Calculated properties

When lanthanum aluminum germanide (I41md) is calculated with PBE, the V/N is 24 Å³ per atom. When it is measured, the volume is 23.23 Å³/atom (diffraction).
When tungsten disulfide (P63/mmc) is calculated with SevenNet-0+D3(BJ) (machine-learned potential), the V/N is 17 Å³ per atom. Measurements on it find a volume of 17.68 Å³/atom (diffraction).
We ran PBE on MoSi3C4 (P3m1) and found that its V/N is 11 Å³ per atom.
We ran PBEsol on Nb2Mo3 (C2/m) and found that its V/N is 16 Å³ per atom.
We ran EAM (force field) on AgAl6 (C2/m) and found that its V/N is 17 Å³ per atom.
When GeSiC2 (R3m) is calculated with PET-OMat-S (machine-learned potential), the V/N is 11 Å³ per atom.
When AuAg3 (R-3m) is calculated with PBEsol, the V/N is 17 Å³ per atom.
We ran PBE on Be3LaYAs4 (P-6m2) and found that its V/N is 23 Å³ per atom.
When InWO3 (Pm-3m) is calculated with PBEsol, the V/N is 12 Å³ per atom.
When AlGaP2 (Pmmn) is calculated with PBEsol, the V/N is 16 Å³ per atom.
When TaVN2 (Imm2) is calculated with PBEsol, the V/N is 10 Å³ per atom.
When ZnCd3S4 (P-43m) is calculated with PBEsol, the V/N is 23 Å³ per atom.
We ran PBE on Cu2Zn (C2/m) and found that its V/N is 13 Å³ per atom.
When cesium hafnium chloride (Fm-3m) is calculated with MACE-MPA-0 (machine-learned potential), the V/N is 35 Å³ per atom.
When Ba2Se3S (P1) is calculated with PBE, the V/N is 33 Å³ per atom.
We ran r²SCAN on Ga4AlSbAs4 (Cm) and found that its V/N is 24 Å³ per atom.